First-principles data

Ga2TiO5 in Cc / the learned potential PET-MAD, at its own relaxed structure and not DFT's / V_0 (MLIP-relaxed structure) 12.79 Å³/atom / MLFF-predicted E_form after MLFF relaxation -2.450 eV/atom / MLIP energy above competing phases (MLIP-relaxed structures) 110 meV atom⁻¹
ZnAl2SiO6 in P21 / the learned potential PET-MAD, at its own relaxed structure and not DFT's / V_0 (MLIP-relaxed structure) 13.20 Å³/atom / MLFF-predicted E_form after MLFF relaxation -2.798 eV/atom / MLIP energy above competing phases (MLIP-relaxed structures) 140 meV atom⁻¹
AgAuO2 in P2/m / the learned potential PET-MAD, at its own relaxed structure and not DFT's / V_0 (MLIP-relaxed structure) 15.52 Å³/atom / MLFF-predicted E_form after MLFF relaxation -0.150 eV/atom / MLIP energy above competing phases (MLIP-relaxed structures) 60 meV atom⁻¹
CrS2 in C2/m / the learned potential PET-OMATPES, at its own relaxed structure and not DFT's / V_0 (MLIP-relaxed structure) 18.10 Å³/atom / MLFF-predicted E_form after MLFF relaxation -0.908 eV/atom / MLIP energy above competing phases (MLIP-relaxed structures) 22 meV atom⁻¹
LaAl4Si3 in Pc / the learned potential PET-MAD, at its own relaxed structure and not DFT's / V_0 (MLIP-relaxed structure) 20.53 Å³/atom / MLFF-predicted E_form after MLFF relaxation -0.208 eV/atom / MLIP energy above competing phases (MLIP-relaxed structures) 85 meV atom⁻¹
Mo22Ge17 in P2/m / the learned potential PET-MAD, at its own relaxed structure and not DFT's / V_0 (MLIP-relaxed structure) 15.48 Å³/atom / MLFF-predicted E_form after MLFF relaxation 0.013 eV/atom / MLIP energy above competing phases (MLIP-relaxed structures) 159 meV atom⁻¹
YCuS2 in Pmmn / the learned potential PET-MAD, at its own relaxed structure and not DFT's / V_0 (MLIP-relaxed structure) 19.25 Å³/atom / MLFF-predicted E_form after MLFF relaxation -1.583 eV/atom / MLIP energy above competing phases (MLIP-relaxed structures) 31 meV atom⁻¹; vs experiment: YCuS2 (Pnma): volume 21.06 Å³/atom (diffraction)
Ni3Ge2 in P-6m2 / the learned potential PET-OMATPES, at its own relaxed structure and not DFT's / V_0 (MLIP-relaxed structure) 12.74 Å³/atom / MLFF-predicted E_form after MLFF relaxation -0.226 eV/atom / MLIP energy above competing phases (MLIP-relaxed structures) 42 meV atom⁻¹
Pt3P2 in Cm / the learned potential PET-MAD, at its own relaxed structure and not DFT's / V_0 (MLIP-relaxed structure) 17.49 Å³/atom / MLFF-predicted E_form after MLFF relaxation -0.398 eV/atom / MLIP energy above competing phases (MLIP-relaxed structures) 143 meV atom⁻¹
Nb7In3Sn3 in P-43m / the learned potential PET-MAD, at its own relaxed structure and not DFT's / V_0 (MLIP-relaxed structure) 20.20 Å³/atom / MLFF-predicted E_form after MLFF relaxation -0.034 eV/atom / MLIP energy above competing phases (MLIP-relaxed structures) 152 meV atom⁻¹
Cs2KAs in F-43m / the learned potential PET-MAD, at its own relaxed structure and not DFT's / V_0 (MLIP-relaxed structure) 39.12 Å³/atom / MLFF-predicted E_form after MLFF relaxation -0.405 eV/atom / MLIP energy above competing phases (MLIP-relaxed structures) 41 meV atom⁻¹
SrScCoRuAg in P1 / the learned potential PET-OMATPES, at its own relaxed structure and not DFT's / V_0 (MLIP-relaxed structure) 21.07 Å³/atom / MLFF-predicted E_form after MLFF relaxation -0.221 eV/atom / MLIP energy above competing phases (MLIP-relaxed structures) 118 meV atom⁻¹
Zr2GeN4 in P-4m2 / the learned potential PET-MAD, at its own relaxed structure and not DFT's / V_0 (MLIP-relaxed structure) 12.42 Å³/atom / MLFF-predicted E_form after MLFF relaxation -1.189 eV/atom / MLIP energy above competing phases (MLIP-relaxed structures) 79 meV atom⁻¹
TlZn2Cl5 in P-1 / the learned potential PET-MAD, at its own relaxed structure and not DFT's / V_0 (MLIP-relaxed structure) 27.30 Å³/atom / MLFF-predicted E_form after MLFF relaxation -1.346 eV/atom / MLIP energy above competing phases (MLIP-relaxed structures) 13 meV atom⁻¹
BaAuInO4 in P212121 / the learned potential PET-MAD, at its own relaxed structure and not DFT's / V_0 (MLIP-relaxed structure) 16.59 Å³/atom / MLFF-predicted E_form after MLFF relaxation -1.262 eV/atom / MLIP energy above competing phases (MLIP-relaxed structures) 439 meV atom⁻¹
Ni2Al in I4/mmm / the learned potential PET-OMATPES, at its own relaxed structure and not DFT's / V_0 (MLIP-relaxed structure) 11.22 Å³/atom / MLFF-predicted E_form after MLFF relaxation -0.435 eV/atom / MLIP energy above competing phases (MLIP-relaxed structures) 77 meV atom⁻¹
Au2WSiTe5 in P-1 / the learned potential PET-MAD, at its own relaxed structure and not DFT's / V_0 (MLIP-relaxed structure) 28.87 Å³/atom / MLFF-predicted E_form after MLFF relaxation -0.076 eV/atom / MLIP energy above competing phases (MLIP-relaxed structures) 67 meV atom⁻¹
W3SiN6 in Cm / the learned potential PET-MAD, at its own relaxed structure and not DFT's / V_0 (MLIP-relaxed structure) 11.17 Å³/atom / MLFF-predicted E_form after MLFF relaxation -0.435 eV/atom / MLIP energy above competing phases (MLIP-relaxed structures) 244 meV atom⁻¹
δ1-MoN / the learned potential PET-MAD, at its own relaxed structure and not DFT's / V_0 (MLIP-relaxed structure) 10.10 Å³/atom / MLFF-predicted E_form after MLFF relaxation -0.406 eV/atom / MLIP energy above competing phases (MLIP-relaxed structures) 122 meV atom⁻¹; vs experiment: MoN (P63mc): volume 10.01 Å³/atom (diffraction); MoN (phase not stated): formation enthalpy -17 kcal/mol
CaGa2GeN4 in P21 / the learned potential PET-MAD, at its own relaxed structure and not DFT's / V_0 (MLIP-relaxed structure) 12.63 Å³/atom / MLFF-predicted E_form after MLFF relaxation -0.621 eV/atom / MLIP energy above competing phases (MLIP-relaxed structures) 105 meV atom⁻¹
Ba3LaInSb4 in P-1 / the learned potential PET-MAD, at its own relaxed structure and not DFT's / V_0 (MLIP-relaxed structure) 38.93 Å³/atom / MLFF-predicted E_form after MLFF relaxation -1.160 eV/atom / MLIP energy above competing phases (MLIP-relaxed structures) 67 meV atom⁻¹
La2AlWN5 in P1 / the learned potential PET-MAD, at its own relaxed structure and not DFT's / V_0 (MLIP-relaxed structure) 15.06 Å³/atom / MLFF-predicted E_form after MLFF relaxation -1.326 eV/atom / MLIP energy above competing phases (MLIP-relaxed structures) 135 meV atom⁻¹
Nb2CS in P4/nmm / the learned potential PET-MAD, at its own relaxed structure and not DFT's / V_0 (MLIP-relaxed structure) 14.30 Å³/atom / MLFF-predicted E_form after MLFF relaxation -0.872 eV/atom / MLIP energy above competing phases (MLIP-relaxed structures) 86 meV atom⁻¹
Pt2GaSe5F in P-1 / the learned potential PET-MAD, at its own relaxed structure and not DFT's / V_0 (MLIP-relaxed structure) 23.71 Å³/atom / MLFF-predicted E_form after MLFF relaxation -0.780 eV/atom / MLIP energy above competing phases (MLIP-relaxed structures) 92 meV atom⁻¹
Ag2RhHfO5 in P21/m / the learned potential PET-MAD, at its own relaxed structure and not DFT's / V_0 (MLIP-relaxed structure) 13.09 Å³/atom / MLFF-predicted E_form after MLFF relaxation -1.493 eV/atom / MLIP energy above competing phases (MLIP-relaxed structures) 143 meV atom⁻¹
CoGeSe4 in C2/m / the learned potential PET-OMATPES, at its own relaxed structure and not DFT's / V_0 (MLIP-relaxed structure) 22.98 Å³/atom / MLFF-predicted E_form after MLFF relaxation -0.200 eV/atom / MLIP energy above competing phases (MLIP-relaxed structures) 124 meV atom⁻¹
La3GaP4 in P-421c / the learned potential PET-MAD, at its own relaxed structure and not DFT's / V_0 (MLIP-relaxed structure) 24.05 Å³/atom / MLFF-predicted E_form after MLFF relaxation -1.211 eV/atom / MLIP energy above competing phases (MLIP-relaxed structures) 280 meV atom⁻¹
WO2I2 in P3 / the learned potential PET-MAD, at its own relaxed structure and not DFT's / V_0 (MLIP-relaxed structure) 29.59 Å³/atom / MLFF-predicted E_form after MLFF relaxation -1.274 eV/atom / MLIP energy above competing phases (MLIP-relaxed structures) 66 meV atom⁻¹
ZrF4 in Cmmm / the learned potential PET-MAD, at its own relaxed structure and not DFT's / V_0 (MLIP-relaxed structure) 12.02 Å³/atom / MLFF-predicted E_form after MLFF relaxation -3.900 eV/atom / MLIP energy above competing phases (MLIP-relaxed structures) 154 meV atom⁻¹; vs experiment: ZrF4 (P42/m): volume 12.04 Å³/atom (293 K, diffraction); ZrF4 (monoclinic, C2/c): formation enthalpy -1911.3 kJ/mol, or -3.9619 eV/atom (298 K)
Y2Ti3B2 in C2/c / the learned potential PET-MAD, at its own relaxed structure and not DFT's / V_0 (MLIP-relaxed structure) 17.09 Å³/atom / MLFF-predicted E_form after MLFF relaxation -0.166 eV/atom / MLIP energy above competing phases (MLIP-relaxed structures) 362 meV atom⁻¹
Co3WN5 in P3 / the learned potential PET-OMATPES, at its own relaxed structure and not DFT's / V_0 (MLIP-relaxed structure) 17.10 Å³/atom / MLFF-predicted E_form after MLFF relaxation -0.013 eV/atom / MLIP energy above competing phases (MLIP-relaxed structures) 132 meV atom⁻¹
SrCoSc2S6 in C2/m / the learned potential PET-OMATPES, at its own relaxed structure and not DFT's / V_0 (MLIP-relaxed structure) 21.45 Å³/atom / MLFF-predicted E_form after MLFF relaxation -1.675 eV/atom / MLIP energy above competing phases (MLIP-relaxed structures) 69 meV atom⁻¹